Calculated properties

CN2Ti4 (I4/mmm) by LAK (remark: doubtful: it includes the strain energy of another functional's geometry) -> formation enthalpy -1.36 eV/atom
zinc-blende iron mononitride, under biaxial strain of +1.2% in the (001) plane by PBE -> computed bandgap 0.00 eV
In2GaAlSb4 (Pmm2), +2% uniaxial strain along [010] by MACE-MPA-0 (machine-learned potential) -> E_strain 2.219 meV/atom, uniaxial tensile stress (negative in compression) 1.069 GPa
TaNb3CN3 (R3m) by PBEsol -> computed bandgap 0.00 eV
AlGaO3 (R32), under biaxial strain of -3.6% in the (10-10) plane by WC -> computed bandgap 3.94 eV [measured: AlGaO3 (alloy, R-3c): band gap = 6.45 eV (film, XPS energy-loss onset)]
RuSi (ruthenium monosilicide) (P6_3/mmc), initialized in the NiAs-type phase by r2SCAN -> mean atomic volume 14.1 Å^3/atom
CuH4O4V (P-1) by rVV10 -> lowest optical phonon frequency at Γ (imaginary shown as negative) 94.15 cm⁻¹
orthorhombic vanadia (Pmmn), under an applied pressure of 0.5 GPa by HSE03 -> computed bandgap 2.98 eV [measured: V2O5 (Pmmn) at ambient pressure: band gap = 2.06 eV (powder, diffuse reflectance)]
PbSb2O6 (lead metaantimonate) (R3) by PBE -> lowest optical phonon frequency at Γ (imaginary shown as negative) 65.15 cm⁻¹
AlCo2Ir (Immm) by PBEsol -> density 11.58 g/cm³, avg. NN distance rNN 2.468 angstrom, unit-cell parameter a 2.833 angstrom, b-axis length 4.097 angstrom, length of lattice vector c 8.329 angstrom, mean bond length between the Ir site and its 12 nearest neighbours 2.640 angstrom
CuIn2 (Amm2), under an applied pressure of 2 GPa by PBEsol -> unit-cell parameter a 4.178 angstrom, b-axis length 3.038 angstrom, length of lattice vector c 19.62 angstrom, density 7.818 g/cm³, avg. NN distance rNN 2.720 angstrom, shortest In–neighbor distance in the first coordination shell 2.589 angstrom
GeO2Pb (Cm), keeping the SnGeO2 lattice by LDA (remark: doubtful) -> hole effective mass (harmonic mean over directions) 2.014 m_0